- Ta₅Nb (Cmmm): r²SCAN ε2^inter(0.5 eV) 13, ε2^inter(0.75 eV) 6.1, ε2^inter(1 eV) 6.3, ε2^inter(1.25 eV) 7.5, ε2^inter(1.5 eV) 7.5, ε2^inter(2 eV) 6.5
- Ba2MgZn4Ge3 (P-4m2): r²SCAN (remark: metallic, and in good metals electrons carry most of the heat) B/G 1.51, longitudinal wave velocity 4.18 km s⁻¹, transverse speed of sound 2.48 km s⁻¹, average elastic wave velocity vm 2.75 km s⁻¹, Debye temp. 291 K, lower limit of lattice thermal conductivity 0.64 W/(m·K)
- MoRh6Pt2 (C2/m): HSE computed electronic band gap 0.00 eV
- Lu₈Te (P-62m): r²SCAN mean atomic volume 28.4 Å^3/atom [observed: volume 28.74 Å³/atom (diffraction)]
- BaIrSbO₆ (P312): r²SCAN mean Bader atomic volume of barium 26.1 Å3, mean Bader atomic volume of iridium 11.7 Å3, mean Bader atomic volume of antimony 9.4 Å3, mean Bader atomic volume of oxygen 15.4 Å3
- FeAsO₄ (Pmn2₁): r2SCAN+U DOS effective mass md* of the conduction band 21 mₑ, effective density of states in the conduction band at 300 K 2.5e+21 cm⁻³, energy offset of the next same-spin conduction band 0.00 eV, hole effective mass 2.8 mₑ, m*_DOS,h 3.9 mₑ, valence-band effective DOS at 300 K 1.9e+20 cm⁻³
- YMg₅Sn₆ (C2/m): r²SCAN N(EF) 0.38 per eV per atom
- double perovskite Sr₂GdRuO₆: r²SCAN first-order pressure coefficient of the electronic gap -6.7 meV/GPa, computed ∂Eg/∂(ln V) 0.98 eV, computed direct-gap volume deformation potential aV 0.98 eV, normalized volume derivative of the magnetic moment, (V/M)(dM/dV) 0.07, bulk modulus of elasticity 146 GPa
- C₁₂H₁₇ClO₃ (P-1): r2SCAN+rVV10 effective mass of electrons at an angle of 3° to [011] 8.9 mₑ, effective mass of electrons at an angle of 21° to [110] 27 mₑ
- EuHfSi₂O₇ (C2): r²SCAN principal component of the electric field gradient at the europium site 27.3 ×10²¹ V/m², asymmetry parameter of the electric field gradient at Eu 0.65, Eu quadrupolar coupling magnitude 596 MHz, Eu NQR frequency ν_NQR (highest line) 167 MHz, principal component of the electric field gradient at the hafnium site -14.7 ×10²¹ V/m², asymmetry parameter of the electric field gradient at Hf 0.35
- Y₂Ni₄Ga₃Ge (P-4m2): r²SCAN Y 4d contribution to N(EF) in states per eV per Y atom 0.64, Ni 3d contribution to N(EF) in states per eV per Ni atom 0.47, Ga 4s contribution to N(EF) in states per eV per Ga atom 0.047, Ga 4p contribution to N(EF) in states per eV per Ga atom 0.40, Ge 4s contribution to N(EF) in states per eV per Ge atom 0.017, Ge 4p contribution to N(EF) in states per eV per Ge atom 0.27
- BaCuAuP (P4/nmm): r²SCAN real part of the dielectric function at 633 nm 1.6, optical dielectric constant (imaginary part, 633 nm) 7.8